Calculated properties

formula	space group	system	functional	result	experiment
Ti13Sc3C14	Pm-3m, #221	-	DFT-r2SCAN	calculated band gap 0.00 eV	-
Ti3GaTl9O12	P21, #4	-	DFT-r2SCAN	energy of formation -1.80 eV/atom	-
fergusonite NbYO4	C2/c, #15	-	DFT-HSE06	volume 12.2 Å³/atom	volume 12.36 Å³/atom (diffraction)
TiHgS2	R-3m, #166	(0001)-oriented surface	DFT-r2SCAN	surface energy 0.09 J/m2	-
Ta2O5	C2, #5	-	G0W0 from r²SCAN (with r²SCAN's spin-orbit coupling added)	calculated least direct gap by G0W0 with spin-orbit coupling 4.37 eV; calculated excess of the least direct gap over the band gap by G0W0 with spin-orbit coupling 0.47 eV	-
half-Heusler ZnNiSb	-	(110)-oriented surface, no spin	DFT-r2SCAN	surface energy 1.05 J/m2	-
Mo2V5O19	Pm, #6	-	r²SCAN+U	calculated least direct gap 1.06 eV	-
V4Ba3O13	C2/c, #15	-	DFT-r2SCAN	density 4.05 g/cm³; energy above competing phases 2 meV/atom; cohesive energy 6.04 eV/atom	-